crystal, symmetry, case, functional, remark, result, experiment
BiSbI6, R3, "sheet, 1 layer", HSE06@PBE, -, theoretical E_g^dir 3.083 eV, -
TiNbO4, Cmmm, "(100) face, 6.7 Å film", GGA-PBE, -, specific surface energy 0.47 J/m2, -
rutile VO2, -, "(100) face, 11.3 Å film", r²SCAN, -, electron work function 5.65 eV, VO2 (P21/c): work function 4.81 eV
HfTaNbC3, I4mm, "neutral missing C atom (v_{C}) (next to 1 Hf, 1 Nb and 4 Ta), 30-atom cell, from the pure elements", PET-OMat-S (machine-learned potential), -, defect formation enthalpy ΔH_f 0.52 eV, -
PtSeTe, P3m1, "(11-20) face, 7.9 Å film", GGA-PBE, doubtful: it includes the strain energy of another functional's geometry, specific surface energy 0.83 J/m2, -
WGeSi, -, "(110) film, about 12 Å thick", rSCAN, -, D(E) averaged from about 0.2 eV below to about 0.2 eV above E_F 0.571 states/eV per atom, -
FeGa3, P42/mnm, "Ge replacing Ga (Ge_{Ga}) (3-fold site), 4.17% Ge", GGA-PBE, "doubtful: the moment doesn't fit the electron count, so bands are partly filled on this k-mesh", net spin magnetization integrated over the cell 0.855 μB; maximum site-projected spin moment 0.357 μB, -
In2Al2SbPAs2, Pm, -, GGA-PBE, -, V/N 27.1 A^3/atom, -
Li2MgPb, P63/mmc, "(0001) surface, 17.3 Å film", PET-OMat-S (machine-learned potential), -, specific surface energy 0.26 J/m2, -
HfSiC2, P3m1, -, GGA-PBEsol, -, elastic constant C13 106.0 GPa; elastic constant C33 374.4 GPa; elastic constant C44 8.54 GPa; polycrystalline Poisson's ratio ν (Hill average) 0.387, -
hexagonal Li3P, P63/mmc, "Si substituting for P, 1 in 6", PBE+D3(BJ), -, theoretical highest occupied to lowest unoccupied eigenvalue gap 0.000 eV, -
TaWMoP3, P3m1, -, LDA, -, unit cell dimension a 3.221 Å; unit cell dimension c 9.657 Å, -
HfMoN2, P-6m2, "(11-20) surface, 6.0 Å film", MACE-MPA-0 (machine-learned potential), -, specific surface energy 1.22 J/m2, -
Ca3Ag3P2Bi, P3, "Ge replacing P (Ge_{P}) (next to 3 Ag and 6 Ca), 1 in 6", GGA-PBE, -, unit cell dimension a 7.361 Å; unit cell dimension c 4.339 Å; average nearest-neighbor distance at the 9-coordinate dopant site 2.959 Å; relative change in volume per atom 1.007 %, -
Cd3In, Immm, "(010) face, 5.5 Å film", PET-OMAD-S (machine-learned potential), -, specific surface energy 0.37 J/m2, -
B1 PbSe, -, "(110) face, 4.4 Å film", rSCAN, doubtful: it includes the strain energy of another functional's geometry, specific surface energy 0.24 J/m2, -
9R-ZnS, -, -, optB88-vdW, -, theoretical energy band gap 2.37 eV, "ZnS (phase not stated): band gap 3.54 eV (300 K, direct)"
rock-salt TiN, Fm-3m, "(110) surface, 8.9 Å film", GGA-PBE, -, D(E) averaged from about 0.2 eV below to about 0.2 eV above E_F 0.383 states/eV per atom, -
In2GaN3, Cmc21, "(100) face, 5.2 Å film", GGA-PBE, -, VBM depth below vacuum 4.89 eV, -
Mg3SSe2, P-3m1, "(10-10) face, 9.8 Å film", GGA-PBEsol, -, theoretical energy band gap 0.58 eV, -
ZnSiN2, P3m1, "(11-20) face, 6.2 Å film", GGA-PBE, -, mean nearest-neighbor separation 1.767 Å; slab thickness d between the centres of the outermost atoms 5.192 Å; shortest interatomic distance d_min 1.649 Å, -
Nb, Im-3m, "(001) surface, 14.7 Å film", PET-OMAD-S (machine-learned potential), -, specific surface energy 2.43 J/m2, "Nb (Im-3m): mean surface energy 2.1 J/m² (high temperature, near melting point)"
SnPb3S2Se2, -, sheet, LDA, doubtful, VBM depth below vacuum 4.75 eV, -
Pd5NiTe6, P-3m1, "Bi replacing Te (Bi_{Te}) (site 2 of 3), 16.7% Bi", WC, -, D(E) averaged from about 0.4 eV below to about 0.4 eV above E_F 0.555 states/eV per atom, -
ordered GaTe0.5Se0.5, R3m, -, PET-MAD-S 1.6+D3(BJ) (machine-learned potential), -, V/N 27.3 A^3/atom, -
TaAl3, Pm-3m, "Cu replacing Al (Cu_{Al}), 1 in 24", GGA-PBE, -, unit cell dimension a 3.989 Å; average nearest-neighbor distance at the 12-coordinate dopant site 2.801 Å; relative change in volume per atom -0.800 %, -
diamond (C), -, -, SCAN, -, V/N 5.6 A^3/atom, "volume 5.67 Å³/atom (293 K, diffraction)"
IrAl3, R-3m, -, GGA-PBEsol, -, D(E) averaged from about 0.2 eV below to about 0.2 eV above E_F 0.397 states/eV per atom, -
Ba2PbAs2, Cmc21, "(100) face, 4.5 Å film", GGA-PBEsol, -, EA 1.43 eV, -
ordered SnPb3Se2.5S1.5, Pm, -, GGA-PBEsol, -, V/N 26.8 A^3/atom, -
WPt3, I4/mmm, -, PET-OMAD-S (machine-learned potential), -, formation energy per atom -0.26 eV atom⁻¹, -
ScTaC2, R-3m, "(11-20) face, 9.6 Å film", GGA-PBE, -, D(E) averaged from about 0.2 eV below to about 0.2 eV above E_F 0.268 states/eV per atom, -